Simulation summary

| crystal | space group | case | method | remark | result | measured |
|---|---|---|---|---|---|---|
| tetragonal Mg2Pt5P2 | P4/mmm, #123 | - | DFT-LDA | - | atomic volume 15.0 Å³/atom | - |
| trigonal CaCuBi | P31m, #157 | neutral Ca monovacancy (V_{Ca}), 27-atom supercell, referenced to the pure elements | HSE06 hybrid DFT | doubtful: it includes the strain energy of another functional's geometry | E_form 2.67 eV | - |
| orthorhombic NaBi3O4Br2 | Amm2, #38 | (110) surface, 3.9 Å thick layer | HSE06 hybrid DFT | - | mean nearest-neighbour distance 2.255 Å; distance between the top and bottom atomic planes of the slab 3.205 Å; shortest interatomic distance d_min 2.037 Å | - |
| tetragonal Co4Pt3Pd | P4/mmm, #123 | - | DFT (PBEsol) | - | density of electronic states g(E) within roughly 0.4 eV on either side of the Fermi level 1.184 states/eV per atom; spin polarization near EF -59.37 %; maximum local spin moment 1.886 μB | - |
| CoTeO3 | Pnma | - | DFT (PBEsol) | not the ground state | modulus of rigidity (Hill average) 53.21 GPa; aggregate Young's modulus Y (VRH) 137.9 GPa; maximum local spin moment 2.491 μB; Hill-averaged Poisson ratio 0.295; speed of sound (longitudinal, polycrystalline) 5.199 km s⁻¹; polycrystalline transverse sound velocity 2.801 km s⁻¹ | - |
| MnRhCl6 | C2 | - | r2SCAN+rVV10 | doubtful: the gap is so narrow that the bands may be inverted | orientationally averaged effective hole mass (harmonic average) 2.716 m_0 | - |
| tetragonal LiBrF4 | I-4, #82 | - | HSE06 hybrid DFT | - | formation energy from the elements -1.59 eV per atom | - |
| tetragonal Ag5Al3 | P-4m2, #115 | Si dopant on an Al site (Si_{Al}) (next to 8 Ag and 4 Al), 1 of 12 replaced | LAK | doubtful: it includes the strain energy of another functional's geometry | substitution energy E_sub 1.01 eV | - |
| SrSnS3 | R-3 | (11-20) surface, 6.8 Å film | MS0 | - | calculated direct band gap 1.740 eV | - |
| trigonal SrNiTeO6 | P312, #149 | (11-20) surface, 10.0 Å thick layer | SCAN+rVV10 | doubtful: the cells may be in different spin or electronic states, so their differences needn't come from the stated change | calculated direct band gap 0.575 eV | - |
| monoclinic LuVO4 (lutetium vanadate) | C2/c, #15 | - | RS-DDH | - | calculated largest gap near EF 4.776 eV; calculated occupied-unoccupied gap 4.776 eV | LuVO4 (I41/amd): band gap 3.79 eV (normal-incidence reflectance maximum) |
| trigonal KPtO6I | P312, #149 | (11-20) surface, 10.4 Å thick layer | HSE06 hybrid DFT | - | calculated direct band gap 2.264 eV | - |
| BaSrGa4O8 | P-31m | neutral O vacancy (4-fold site), 42-atom cell | r2SCAN meta-GGA | - | mean radial shift ⟨Δr⟩ of the defect's first neighbours (negative if inward) -0.223 Å; greatest distance moved by any host atom 0.260 Å | - |
| trirutile Cr2TeO6 | - | - | r2SCAN meta-GGA | - | atomic volume 10.4 Å³/atom | volume 10.35 Å³/atom (diffraction) |
| LaSeCl | Pnma | neutral Cl interstitial, 24-atom cell | DFT (PBEsol) | - | calculated largest gap near EF 1.462 eV; calculated occupied-unoccupied gap 0.000 eV | - |
| monoclinic MgZnGa | C2/m, #12 | - | DFT (PBEsol) | - | atomic volume 17.4 Å³/atom | - |